Calculated properties

LAK run on Br2 Ca1 H12 O6 (#150), uniaxial strain ∥ [0001]: -0.5% finished: volume = 10.5 Å³/atom [expt.: unstrained Br2 Ca1 H12 O6 (P321): volume 11.04 Å³/atom (diffraction)]
DFT (PBE) run on Se2 Sn1, ultrathin sheet finished: lowest optical phonon at the zone centre (negative if imaginary) = 105.8 cm⁻¹